Simulation summary

HfSnS₄ (P3̄m1, trigonal) / DFT (LDA) / electron effective mass 0.42 m_e
ordered Ta₀.₅Nb₀.₅Co₂ (P6̄m2, hexagonal), biaxially strained by +0.8% in the (0001) plane / DFT-PBE / near-Fermi-level density of states (DOS, window half-width ≈ 0.4 eV) 1.475 states/eV per atom / spin polarisation in the vicinity of the Fermi level -9.94 % / max. atomic spin moment ms 0.933 Bohr magnetons / strain-induced change in total energy 1.373 meV/atom / ⟨σ∥⟩ (tension positive) 3.022 GPa
cubic perovskite PbHfO₃ / DFT-PBE / electron effective mass 0.28 m_e
ordered Hf₁.₅Zr₀.₅N (Amm2, orthorhombic) / DFT (r2SCAN) / near-Fermi-level density of states (DOS, window half-width ≈ 0.4 eV) 0.397 states/eV per atom
RhCo (Pm3̄m, cubic) / DFT-PBEsol / atomic volume 12.5 A^3/atom
La₂CF (R3̄m, rhombohedral) / SevenNet-l3i5 (machine-learned potential) / frequency of the lowest Γ-point optical mode (negative values denote imaginary frequencies) -39.01 cm⁻¹
rock-salt NiO / rigid-ion Morse (force field) (remark: not the ground state) / compression modulus 195 GPa; vs observed: bulk modulus = 199 GPa (powder, high-pressure X-ray diffraction)
ThSb₂ (P4/nmm, tetragonal), biaxially strained by +1.5% in the (110) plane / DFT (r2SCAN) / atomic volume 30.5 A^3/atom; vs observed: unstrained ThSb2 (P4/nmm): volume = 28.97 Å³/atom (diffraction)
ordered ZnS₀.₅Te₀.₅ (P3m1, trigonal) / GW (G0W0@PBE) / theoretical bandgap energy 1.12 eV; vs observed: ZnS0.5Te0.5 (alloy): band gap = 2.36 eV
HfZr₂S₆ (I4/mmm, tetragonal) / MACE-MPA-0 (machine-learned potential) / atomic volume 20.4 A^3/atom
La₃BiAl₂O₉ (P4/mmm, tetragonal) / DFT-PBE (remark: doubtful: it includes the strain energy of another functional's geometry) / ΔHf -2.48 eV atom⁻¹
Cu₂CrGeO₅ (P4/nmm, tetragonal) / PBE+U / max. atomic spin moment ms 2.900 Bohr magnetons
CoNiCuAl (I4̄m2, tetragonal) / DFT-PBE / net spin moment 0.24 μB/atom
Ga4Al4N7P (Cm), +1.2% biaxial strain in the (010) plane / DFT-PBEsol / theoretical bandgap energy 0.00 eV
ScGaAlN₃ (P3m1, trigonal) / DFT (r2SCAN) (remark: doubtful: it includes the strain energy of another functional's geometry) / ΔHf -1.28 eV atom⁻¹
Cu2In2S3Se (C2), -0.5% biaxial strain in the (001) plane / PBE+D3 / strain-induced change in total energy 0.386 meV/atom / ⟨σ∥⟩ (tension positive) -0.453 GPa